Cu$_2$O in Pn$\bar{3}$m, biaxially strained by -1.2% in the (001) plane
functional: PBEsol
volume: 12.5 Å³/atom
observed: unstrained Cu2O (Pn-3m): volume = 12.97 Å³/atom (diffraction)

Sn$_2$PbCaO$_6$ in P4/mmm
functional: MACE-MPA-0 (machine-learned potential)
volume: 13.7 Å³/atom

seifertite (SiO2) in Pbcn, at 8 GPa
functional: non-SCC DFTB (tight binding)
volume: 7.2 Å³/atom
observed: SiO2 (P3221) at ambient pressure: volume = 12.56 Å³/atom (diffraction)

ordered Sn$_{0.3}$Ge$_{0.4}$Si$_{0.3}$ in Cm, biaxially strained by +2% in the (11$\bar{2}$0) plane
functional: revTPSS
volume: 26.2 Å³/atom

CdZnO2 in P4/mmm
functional: MACE-MPA-0 (machine-learned potential)
volume: 12.1 Å³/atom

Mn$_2$Sr$_2$O$_5$ in P4/mmm, ISPIN = 1
functional: LDA
volume: 11.3 Å³/atom
observed: Mn2Sr2O5 (Pbam): volume = 12.58 Å³/atom (diffraction)

Ga$_2$InYO$_6$ in R3
functional: PBEsol
volume: 11.2 Å³/atom

ZrSn3S8 in R-3m
functional: r2SCAN
volume: 23.8 Å³/atom

PbTaS$_2$ in P6$_3$/mmc
functional: r2SCAN
volume: 22.0 Å³/atom

SnHf$_2$Sr$_3$O$_9$ in P$\bar{3}$m1
functional: revPBE
volume: 14.5 Å³/atom

ordered W$_{0.75}$Mo$_{0.25}$Se$_2$ in Pmm2, biaxially strained by -1.5% in the (010) plane
functional: GFN1-xTB (tight binding)
volume: 18.6 Å³/atom

Ga$_5$InP$_5$As in P3m1, +1% uniaxial deformation along [0001]
functional: GFN1-xTB (tight binding)
volume: 23.2 Å³/atom